[PBE] orthorhombic ordered NiGe0.5Si0.5 (Pmn21): lattice constant a = 3.393 Å, unit cell dimension b = 5.331 Å, cell length c = 5.737 Å, ρ_calc = 6.979 g/cm^3, average nearest-neighbor distance ⟨dNN⟩ = 2.322 Å, shortest Si–neighbor distance in the first coordination shell = 2.279 Å
[r²SCAN] orthorhombic tantalum niobium carbide TaNb2C3 (Immm), (001)-plane biaxial strain: +1%: mean atomic volume = 11.4 Å3/atom
[r²SCAN] tetragonal barium lead tin oxide Ba4PbSn5O15 (P4/mmm), shear strain of +6.75% between the [100] and [001] directions: average nearest-neighbor distance ⟨dNN⟩ = 2.211 Å, shortest Ba–neighbor distance in the first coordination shell = 2.828 Å, longest Ba–neighbour distance in the first coordination sphere = 3.021 Å
[LDA] tetragonal Ge2ZrTiO6 (P4/mmm) (remark: doubtful): hole conductivity effective mass (directional harmonic mean) = 1.552 m_0
[r²SCAN] PtSeTe (P3m1): density of states within about 0.2 eV of the Fermi energy = 0.299 states/eV per atom
[rev-vdW-DF2] trigonal lead bismuth selenide Pb2Bi2Se5 (P-3m1), (0001) biaxial strain, ε∥ = +2%, ε⊥ = 0: average nearest-neighbor distance ⟨dNN⟩ = 3.006 Å, shortest Pb–neighbor distance in the first coordination shell = 3.085 Å, longest Pb–neighbour distance in the first coordination sphere = 3.097 Å
[BLYP] layered LCO (R-3m), (11-20)-plane biaxial strain: -1% (remark: without LO-TO splitting): highest optical phonon frequency at Γ = 566 1/cm; vs expt.: unstrained LiCoO2 (rhombohedral layered, R-3m): highest zone-centre phonon = 595 cm⁻¹ (Raman spectroscopy)
[PBEsol] trigonal ordered Cd0.5Zn0.5S (P3m1), (0001) biaxial strain, ε∥ = +3%, ε⊥ = 0: average nearest-neighbor distance ⟨dNN⟩ = 2.423 Å, shortest Cd–neighbor distance in the first coordination shell = 2.518 Å, longest Cd–neighbour distance in the first coordination sphere = 2.547 Å
[PET-OMat-S (machine-learned potential)] cubic intermetallic Cu7Ni (Fm-3m): lowest zone-center optical phonon frequency (negative if imaginary) = 117.8 1/cm
[PBE+D3(BJ)] InTe (C2/m), +0.75% biaxial strain in the (001) plane: longest Te–neighbour distance in the first coordination sphere = 2.942 Å, εzz (z normal to the (001) plane) = -1.432 %
[HSE06] tetragonal barium hydride iodide (P4/nmm): calculated band gap = 3.83 eV
[PBE] perovskite cesium cadmium fluoride, (111)-plane biaxial strain: +3% (remark: doubtful): hole conductivity effective mass (directional harmonic mean) = 1.183 m_0
[MACE-MPA-0 (machine-learned potential)] In3GaAs4 (Pmm2): compression modulus = 54 GPa
[PBE] FeSi-type manganese monosilicide, +3% [110] uniaxial strain: calculated band gap = 0.00 eV; vs expt.: unstrained MnSi (P213): band gap = 0 eV (a metal, no gap)
[PBE] rhombohedral ordered Sn0.6Ge0.2Si0.2 (R3m), (0001)-plane biaxial strain: -2%: εzz (z normal to the (0001) plane) = 1.073 %
[r²SCAN] rhombohedral Mn2PCl (R-3m), under 6 GPa pressure: highest spin magnetic moment among all atomic sites = 3.905 Bohr magnetons